monoclinic ZnWO4, +2% axial strain along [010] at fixed cross-section | MACE-MPA-0+D3(BJ) (machine-learned potential) | strain energy E_s 2.753 meV/atom | stress along the uniaxial loading direction (positive for tension) 3.726 GPa
Cl3 W1 in R-3c | PBEsol (remark: doubtful: a missing or small moment may come from starting with too little spin, or none; without LO-TO splitting) | highest optical phonon frequency at Γ 385 cm⁻¹
Sc3SiC in Pm-3m | r2SCAN | formation energy from the elements -0.82 eV per atom
C2 Mo1 Y1 in P63/mmc | HSE06 | D(E) averaged from about 0.2 eV below to about 0.2 eV above E_F 0.346 states/eV per atom | isotropic shear modulus μ (Hill approximation) 130.1 GPa | aggregate Young's modulus Y (VRH) 330.1 GPa | elastic modulus C11 420.5 GPa | elastic modulus C12 143.6 GPa | elastic modulus C13 144.7 GPa
Sb2 Se2 Te1 in R-3m | PBEsol+D3(BJ) | mean atomic volume 26.4 Å3/atom; vs experiment: Sb2 Se2 Te1 (R3m): volume = 28.79 Å³/atom (diffraction)
Ga2 Pd2 Y1 Zn1 in P-3m1 | optB88-vdW | formation energy from the elements -0.67 eV per atom
Cs3Ag2Cl2Br3 in I4/mmm, +1% uniaxial strain along [110] | r2SCAN | average transverse strain -0.216 %
Cu2ZnSnSe3S in Cm | HSE06 | mean atomic volume 22.6 Å3/atom